| crystal | space group | system | functional | remark | result | measured |
|---|---|---|---|---|---|---|
| (11-20)-oriented WC-type NbN surface | - | 7.4 Å thin film | LDA | doubtful: it includes the strain energy of another functional's geometry | surface energy 3.3 J/m² | - |
| alpha-AuTi3 | - | - | GGA-PBEsol | - | lattice constant a 4.017 Å; density 8.723 g/cm³; mean distance to the nearest neighbour 2.841 Å; shortest distance between two atoms 2.841 Å | a = 4.147 Å (diffraction) |
| Ge4SSe3 | Pm | - | r²SCAN+rVV10 | - | computed widest gap near the Fermi level 1.116 eV; computed gap between filled and empty levels 1.116 eV | GeS0.25Se0.75 (alloy, Pnma): band gap = 1.27 eV (nanostructure, diffuse reflectance) |
| TaWS2Se2 | P-6m2 | - | r²SCAN+rVV10 | - | density of states within about 0.4 eV of the Fermi level 0.338 states/eV per atom | - |